Q: What does HSEsol give for a (112̄0)-oriented surface of Pb₅S₃SeTe (space group R3m, No. 160) (6.4 Å film)?
A: The calculated minimum vertical band gap is 1.167 eV.

Task: estimate the HSE06@PBE result for a (010)-oriented surface of InGaAlAs₃ (space group Imm2, No. 44) (4.2 Å film).
Answer: calculated minimum vertical band gap 2.016 eV

Task: estimate the PBE result for a (100)-oriented surface of Cd₂ZnS₃ (space group C2, No. 5) (12.0 Å film).
Answer: calculated minimum vertical band gap 2.028 eV

Task: estimate the HSE06@PBE result for an isolated sheet of InBr₃ (indium(III) bromide) (space group C2/m, No. 12) (1 layer) (remark: doubtful: the k-points may have missed a band edge, or a crossing of bands).
Answer: calculated minimum vertical band gap 4.178 eV

Task: estimate the HSE06 result for an isolated sheet of 2H-molybdenum ditelluride (space group P6₃/mmc, No. 194) (4 layers).
Answer: calculated minimum vertical band gap 1.519 eV
As measured, bulk MoTe2 (P63/mmc) has a smallest direct gap of 1.03 eV (room-temperature photoluminescence).

Q: What does HSE03 give for GeSi2N4 (space group P21/m)?
A: The calculated minimum vertical band gap is 5.230 eV.

Task: estimate the vdW-DF2 result for rock-salt cadmium sulphide (remark: doubtful: the gap is so narrow that the bands may be crossed or inverted).
Answer: calculated minimum vertical band gap 0.981 eV
In the lab, CdS (hexagonal, P63mc) shows a band gap of 2.42 eV.

Task: estimate the HSE06@PBE result for AlGa₅As₆ (space group Cm, No. 8).
Answer: calculated minimum vertical band gap 1.057 eV

Q: What does PBE0@PBE give for a (110)-oriented surface of zinc-blende SiGe (5.9 Å film, hydrogen-capped)?
A: The calculated minimum vertical band gap is 2.821 eV.

Q: What does HSE06@PBE give for a (010)-oriented surface of Rh2O3(II)-type indium(III) oxide (5.6 Å film)?
A: The calculated minimum vertical band gap is 1.889 eV.
Measurements on bulk In2O3 (cubic, Ia-3) find a band gap of 2.8 eV.

Q: What does PBE give for a (112̄0)-oriented surface of InGaSb₂ (space group P3m1, No. 156) (4.5 Å film)?
A: The calculated minimum vertical band gap is 1.336 eV.
Experiment gives bulk Ga0.5In0.5Sb (alloy, F-43m) a band gap of 0.43 eV.

Q: What does HSE03 give for a (110)-oriented surface of ZnSnSb₂ (zinc tin antimonide) (space group I4̄2d, No. 122) (8.9 Å film)?
A: The calculated minimum vertical band gap is 0.999 eV.
When bulk ZnSnSb2 (I-42d) is measured, the band gap is 0.4 eV.

Q: What does HSE06 give for the (010) surface of CdZnSe2 (space group Cm) (4.1 Å film)?
A: The calculated minimum vertical band gap is 3.363 eV.
In the lab, bulk CdZnSe2 (alloy, F-43m) shows a band gap of 2.1 eV (experimental value quoted from Adachi's 2009 compilation).

Q: What does HSE06@PBE give for a (110)-oriented surface of orthorhombic tridymite (silicon dioxide) (space group C222₁, No. 20) (13.1 Å film)?
A: The calculated minimum vertical band gap is 3.588 eV.
In experiments on bulk SiO2 (P42/mnm), the optical gap is 8.75 eV (single crystal, 290 K, optical absorption threshold).

Task: estimate the HSE06 result for Sc2InN3 (space group P-3m1).
Answer: calculated minimum vertical band gap 3.350 eV

Q: What does HSE06@PBE give for ilmenite-type LiNbO3 (space group R-3)?
A: The calculated minimum vertical band gap is 5.868 eV.
In the lab, LiNbO3 (R3c) shows a smallest direct gap of 3.9 eV (single crystal, 298 K, direct transition).

Task: estimate the PBE+D4 result for a (311)-oriented surface of SrH₂ (strontium hydride) (space group Fm3̄m, No. 225) (10.6 Å film).
Answer: calculated minimum vertical band gap 2.215 eV

Q: What does RPBE give for the (010) surface of monoclinic HfO2 (space group P21/c) (5.2 Å film)?
A: The calculated minimum vertical band gap is 2.245 eV.
In experiments on bulk HfO2 (monoclinic, P21/c), the smallest direct gap is 5.61 eV (powder, 300 K, diffuse reflectance).

Task: estimate the PBE result for a (112̄0)-oriented surface of AuInTe₂ (space group R3m, No. 160) (4.6 Å film).
Answer: calculated minimum vertical band gap 1.517 eV

Q: What does PBE0@PBE give for a (100)-oriented surface of MgZn₄S₅ (space group I4̄, No. 82) (4.3 Å film)?
A: The calculated minimum vertical band gap is 4.094 eV.

Q: What does HSE06 give for a (112̄0)-oriented surface of Al₃P₂As (space group P3m1, No. 156) (7.9 Å film)?
A: The calculated minimum vertical band gap is 2.181 eV.

Task: estimate the r2SCAN+D4 result for cotunnite-type calcium hydride (space group Pnma, No. 62).
Answer: calculated minimum vertical band gap 4.263 eV

Q: What does HSE06@PBE give for a (001)-oriented surface of InSe (indium monoselenide) (space group Pnnm, No. 58) (8.3 Å film)?
A: The calculated minimum vertical band gap is 1.905 eV.
When bulk InSe (rhombohedral, R3m) is measured, the smallest direct gap is 1.35 eV.

Task: estimate the PBE0+D3(BJ)-ATM result for a (110)-oriented film of CsCl (cesium chloride) (about 14 Å thick, with I for the outermost Cl).
Answer: calculated minimum vertical band gap 5.054 eV